| compound | symmetry | case | experiment | method | result |
|---|---|---|---|---|---|
| NiSnTe | F-43m | wavelength: 633, thickness: 10 | - | PBEsol, from the optical spectrum | ω_p,intra 2.05 eV |
| La2GaI2 | P-3m1 | - | - | r²SCAN+rVV10 | cell volume per atom 37.0 Å³ per atom |
| Ca2MgNi3N3 | P4_2/mmc | - | - | r²SCAN | cell volume per atom 13.7 Å³ per atom |
| ZnBe4Se5 | I-4m2 | temperature: 300, bands: hse06, carriers: holes, doping: 19 | - | strained cells' stresses (r²SCAN) | longitudinal modulus used as AMSET input 142 GPa |
| SmCo2N2 | I4/mmm | - | - | GGA-PBEsol | volumetric mass density 9.10 g/cc; density of states at the Fermi level 0.73 per eV per atom |
| ZnCoO2 | R-3m | - | ZnCoO2 (alloy, Fm-3m): linear thermal expansion coefficient = 14.9 10⁻⁶/K (300 to 900 K, synchrotron powder XRD) | a learned potential, quasi-harmonic to first order, on a structure that the potential relaxed and DFT didn't | mean linear thermal expansivity at room temperature calculated with a machine-learned force field (MLFF) 11.6 ×10⁻⁶ K⁻¹; mean linear thermal expansion coefficient from 300 to 1000 K predicted by a machine-learning potential 13.0 ×10⁻⁶ K⁻¹; mean Grüneisen constant at room temperature using a machine-learned force field 1.84; thermal pressure coefficient at room temperature from a machine-learning potential 6.64 MPa/K; MLIP-predicted coefficient of thermal expansion α_a at room temperature 11.9 ×10⁻⁶ K⁻¹; linear thermal expansion coefficient along the b axis at room temperature from a machine-learned potential 11.9 ×10⁻⁶ K⁻¹ |
| Ba2ZnWO6 | Fm-3m | temperature: 300 | - | Boltzmann equation in PET-MAD, on a structure that the potential relaxed and DFT didn't | wave-like tunneling fraction of κ_L at room temperature from the Boltzmann transport equation with a machine learning potential 8 %; fraction of the scattering of heat-carrying phonons arising from four-phonon (4ph) processes at room temperature in a Boltzmann transport calculation with a machine learning interatomic potential (MLIP) 15 %; thermal-conductivity-weighted median phonon mean free path at room temperature from the BTE with a machine-learning interatomic potential 10.0 nm |
| HfZr6Sn3B8 | P-6m2 | - | - | phonons alone in r²SCAN, at 300 K | electron λ_mfp (300 K, r2SCAN) 21.4 nm |
| wurtzite beryllium sulfide | P6_3mc | - | BeS (F-43m): cohesive energy = 824 kJ/mol (heats of formation); BeS (ZnS type, F-43m): density = 2.36 g/cm³ | r²SCAN | volumetric mass density 2.36 g/cc; formation energy ΔE_cp relative to the most competing phases 8 meV per atom; atomisation energy per atom 4.59 eV per atom |
| RaBaPt2 | P-6m2 | - | - | r²SCAN with the coupling to phonons | Sommerfeld constant γ from r2SCAN 2.10 mJ/(mol K²) |
| BaNbO2N | Ima2 | - | BaNbO2N (alloy, Pm-3m): band gap = 1.8 eV (optical absorption edge) | HSE | calculated bandgap 1.02 eV |
| PbNb2S4 | R-3m | - | - | r²SCAN | volumetric mass density 5.82 g/cc; atomisation energy per atom 5.04 eV per atom; density of states at the Fermi level 0.587 per eV per atom |